Simulation summary

compound & symmetry & system & method & net magnetization [μ_B/atom] & expt. \\
\hline
Zn5Er & P6/mmm & - & PBE & 0.42 & - \\
NiFe & Cm & -2% biaxial strain in the (001) plane & PBE & 1.62 & unstrained NiFe (alloy, Fm-3m): saturation moment per atom 1.64 μB (magnetic induction) \\
Co7Mo3Nb2W & R3m & +0.75% biaxial strain in the (11-20) plane & r2SCAN & 0.88 & - \\
CrB-type GaNd & - & - & PBEsol & 1.87 & - \\
Co2CaSrO4 & I4/mmm & +1.5% biaxial strain in the (110) plane & PBE & 0.52 & - \\
C14 Fe2Sc & - & -3% biaxial strain in the (10-10) plane, other dimensions held & LDA & 0.77 & Fe2Sc (P63/mmc): net moment 0.773 μB/atom (at 4 K, from magnetisation isotherms, on a powder) \\
PdCrOSe & Cm & +3.38% shear strain between [010] and [100] & LDA & 0.00 & - \\
VWSeTe3 & P3m1 & +2.4% biaxial strain in the (0001) plane & r2SCAN & 0.17 & - \\
Fe2GeSi & P-6m2 & - & PBEsol & 0.57 & FeSi0.5Ge0.5 (alloy, P213): saturation moment per atom 0.1 μB (polycrystal, spontaneous moment) \\
WVO5 & Amm2 & - & PBEsol & 0.11 & - \\
CoMnP & P-62m & +2.4% biaxial strain in the (0001) plane, other dimensions held & PBE & 1.03 & unstrained CoMnP (Pnma): saturation moment per atom 1 μB (approximate) \\
FeMnPdNi & Pmmm & +1% uniaxial strain along [010] & PBE & 1.87 & - \\
Au4Co & P-1 & - & revPBE & 0.00 & - \\
Mn2YSbO6 & R3 & - & PBE+U & 0.00 & - \\
CrScH2 & Pmmm & - & r2SCAN & 0.59 & - \\
SeVO4F & C2/c & - & PBE+U & 0.29 & - \\
Au3Fe3O8 & R32 & -1% biaxial strain in the (0001) plane & PBE & 0.57 & - \\
TiCr4CN4 & P3m1 & - & PBE & 0.11 & - \\
NbCrS4 & Cmmm & - & PBE & 0.43 & - \\
GeFe2O4 & Fd-3m & - & PBEsol & 1.14 & - \\
GeCrTe3 & - & ultrathin sheet, +3.2% biaxial strain in its plane & rSCAN & 0.60 & - \\
OsFe5Pt2 & Cmmm & - & WC & 1.54 & - \\
NiAs-type CrSb & - & at 10 GPa & LDA & 1.04 & - \\
ReSn3S8 & P-6m2 & on the lattice of Mo3ReS8 & WC & 0.00 & - \\
BiSbV2O8 & Imm2 & - & r2SCAN & 0.00 & - \\
Cu4AgCo & Pm & - & PBE & 0.23 & - \\
Ni8PtFe3 & Pmmm & +1.5% biaxial strain in the (100) plane & PBEsol & 1.17 & - \\
FeAuO2 & C2/m & - & PBEsol & 0.00 & - \\
Hf3Ni2Si3 & Cmcm & - & PBE & 0.00 & - \\
MnPTe3 & - & ultrathin sheet & LDA (VWN) & 0.32 & - \\
PdPt15Gd4 & P4/mmm & - & PBE+U & 1.41 & - \\
NaTiNBr & R3m & - & PBEsol & 0.23 & - \\